HSE12s gives a neutral O vacancy in K2TiRuO6 (Fm-3m) (40-atom cell) a density of states within about 0.4 eV of the Fermi level of 0.283 states/eV per atom.
HSE06 hybrid DFT gives palladium selenide (Pd<sub>5</sub>Se<sub>4</sub>) (P2<sub>1</sub>/c, monoclinic) a density of states within about 0.4 eV of the Fermi level of 0.329 states/eV per atom.
v2-sregTM predicts that a neutral vacant Ti site (Va<sub>Ti</sub>) (12-fold site) in titanium cobalt sulfide (Ti<sub>6</sub>CoS<sub>2</sub>) (P31m, trigonal) (periodic cell with 27 atoms) has a density of states within about 0.4 eV of the Fermi level of 0.820 states/eV per atom.
optB88-vdW gives a neutral vacant Ca site (Va<sub>Ca</sub>) (next to 12 Al, 3 Ca and 1 Y) in Ca<sub>3</sub>YAl<sub>8</sub> intermetallic (P3m1, trigonal) (periodic cell with 36 atoms) a density of states within about 0.4 eV of the Fermi level of 0.531 states/eV per atom.
optB88-vdW gives L12 TiPt<sub>3</sub> (Pm-3m, cubic) a density of states within about 0.4 eV of the Fermi level of 0.831 states/eV per atom.
vdW-DF2 predicts that a neutral vacant Ca site (Va<sub>Ca</sub>) (next to 3 Ca, 1 La and 12 Zn) in Ca<sub>3</sub>LaZn<sub>8</sub> intermetallic (P3, trigonal) (periodic cell with 36 atoms) has a density of states within about 0.4 eV of the Fermi level of 0.539 states/eV per atom.
r2SCAN+D3(BJ) gives Y<sub>3</sub>Ga<sub>2</sub>Sn<sub>2</sub> intermetallic (C2/m, monoclinic) a density of states within about 0.4 eV of the Fermi level of 0.544 states/eV per atom.
r2SCAN meta-GGA gives CoPt2Ni2 (R3m) a density of states within about 0.4 eV of the Fermi level of 0.964 states/eV per atom, a spin polarisation near the Fermi level of -62.95 % and a largest spin moment on one atom of 2.107 μB.
HSE06 hybrid DFT predicts that Zr6IrCu5 (Cmmm) has a density of states within about 0.4 eV of the Fermi level of 0.743 states/eV per atom.
TASK predicts that W-site Hf (Hf<sub>W</sub>) in VWCr<sub>2</sub> intermetallic (P4/mmm, tetragonal) (1 in every 8 substituted) (remark: doubtful: the average over energy may be far from the value at the Fermi level itself, and can even change the other way) has a density of states within about 0.4 eV of the Fermi level of 0.647 states/eV per atom.
HSE06 hybrid DFT predicts that Cu-site Te (Te<sub>Cu</sub>) in copper oxide (CuO) (P4<sub>2</sub>/mmc, tetragonal) (1 in every 16 substituted) has a density of states within about 0.4 eV of the Fermi level of 0.380 states/eV per atom.
DFT-LDA gives a neutral vacant Sn site (Va<sub>Sn</sub>) (site 2 of 8) in Sn<sub>8</sub>Si<sub>7</sub>C (P1, triclinic) (periodic cell with 32 atoms) a density of states within about 0.4 eV of the Fermi level of 0.255 states/eV per atom.
r2SCAN+SOC predicts that Ta-site Cd (Cd<sub>Ta</sub>) in AlB2-type TaB<sub>2</sub> (P6/mmm, hexagonal) (1 in every 24 substituted) has a density of states within about 0.4 eV of the Fermi level of 0.298 states/eV per atom.
r2SCAN meta-GGA predicts that Cs<sub>2</sub>WOBr<sub>5</sub> (I4mm, tetragonal) (remark: doubtful: the average over energy may be far from the value at the Fermi level itself, and can even change the other way) has a density of states within about 0.4 eV of the Fermi level of 0.286 states/eV per atom.
HSE06 hybrid DFT gives Hf<sub>4</sub>Cu<sub>4</sub>Ge<sub>2</sub>Si<sub>2</sub>BiSb<sub>3</sub> (Fmm2, orthorhombic) a density of states within about 0.4 eV of the Fermi level of 0.185 states/eV per atom.
r2SCAN meta-GGA gives N-site P (P<sub>N</sub>) in zirconium nitride (Zr<sub>6</sub>N) (C2/m, monoclinic) (1 in every 4 substituted) a density of states within about 0.4 eV of the Fermi level of 0.854 states/eV per atom.
HSE06 hybrid DFT gives Sc3GaCN (P-3m1) a density of states within about 0.4 eV of the Fermi level of 0.406 states/eV per atom.
DFT (PBEsol) gives PdNi<sub>6</sub> intermetallic (I4/mmm, tetragonal) a density of states within about 0.4 eV of the Fermi level of 1.505 states/eV per atom, a spin polarisation near the Fermi level of -63.61 % and a largest spin moment on one atom of 0.689 μB.
r2SCAN+rVV10 predicts that Be substituting for Cr in Cr2GaC MAX phase (P63/mmc) (1 in 16) (remark: doubtful) has a density of states within about 0.4 eV of the Fermi level of 0.558 states/eV per atom, a spin polarisation near the Fermi level of 45.04 %, a net spin moment of the cell of 21.74 μB and a largest spin moment on one atom of 2.194 μB.
WC predicts that gamma′-Ni<sub>3</sub>Al (Pm-3m, cubic) has a density of states within about 0.4 eV of the Fermi level of 0.940 states/eV per atom, a spin polarisation near the Fermi level of -24.66 % and a largest spin moment on one atom of 0.259 μB. As measured, it has an ordered moment of 0.075 μB (cubic Cu3Au type (L1_2), for Ni, magnetisation).
HSE06 hybrid DFT gives Sr substituting for Ba (site 2 of 2) in Ba3ScZr2O9 (P-3m1) (1 in 6) a density of states within about 0.4 eV of the Fermi level of 0.472 states/eV per atom.
EV93 gives Pt-site Cd (Cd<sub>Pt</sub>) in L11 PtCu (25% Cd-doped) a density of states within about 0.4 eV of the Fermi level of 0.475 states/eV per atom.
DFT (PBEsol) predicts that a neutral vacant Mo site (Va<sub>Mo</sub>) in V<sub>2</sub>Mo intermetallic (Fd-3m, cubic) (periodic cell with 24 atoms) has a density of states within about 0.4 eV of the Fermi level of 1.119 states/eV per atom.
HSE12 predicts that a neutral Ir vacancy (site 4 of 4) in W2Ir9Pt (P4/mmm) (48-atom cell) has a density of states within about 0.4 eV of the Fermi level of 0.405 states/eV per atom.